Simulation summary

cubic Zr2RuRh (space group Fm-3m, No. 225) was studied in PET-OMAD-S (machine-learned potential), where its volume equals 17 Å3/atom. Within r2SCAN, tetragonal NbSi4C5 (space group I-4, No. 82) is found to have a volume of 11 Å3/atom. Measurements on PbO2 (P42/mnm) find a volume of 13.88 Å³/atom (diffraction). orthorhombic plumbic oxide (PbO2) (space group Pnma, No. 62) was studied in PBEsol, where its volume equals 13 Å3/atom. SbNS2F6 (space group C2/m) (at 2 GPa) was studied in PET-OMat-S+D3(BJ) (machine-learned potential), where its volume equals 15 Å3/atom. Experimentally, unstrained Li2O (Fm-3m) has a volume of 8.26 Å³/atom (diffraction). Li2O (space group Fm-3m) (+4.5% uniaxial strain along [001]) was studied in PET-OMAD-S (machine-learned potential), where its volume equals 8 Å3/atom. orthorhombic Cs2PbO3 (space group Cmc21, No. 36) was studied in PBEsol, where its volume equals 22 Å3/atom. Experiment gives CuI (F-43m) a volume of 29.08 Å³/atom (diffraction). Within rVV10, orthorhombic copper monoiodide (CuI) (space group Cmme, No. 67) is found to have a volume of 31 Å3/atom. Within SevenNet-0 (machine-learned potential), monoclinic Mg2CdSnTe4 (space group P2/m, No. 10) is found to have a volume of 29 Å3/atom. tetragonal Ba2CoAgC (space group P4/mmm, No. 123) (pressurized to 6 GPa) was studied in PBEsol, where its volume equals 22 Å3/atom. trigonal Ti3S2Se2Te2 (space group P3m1, No. 156) was studied in BEEF-vdW, where its volume equals 25 Å3/atom. trigonal CoNiW2As4 (space group P-3m1, No. 164) was studied in SevenNet-l3i5 (machine-learned potential), where its volume equals 15 Å3/atom. Within r2SCAN, tetragonal InNiCu2Sn8 (space group I4/mmm, No. 139) is found to have a volume of 24 Å3/atom.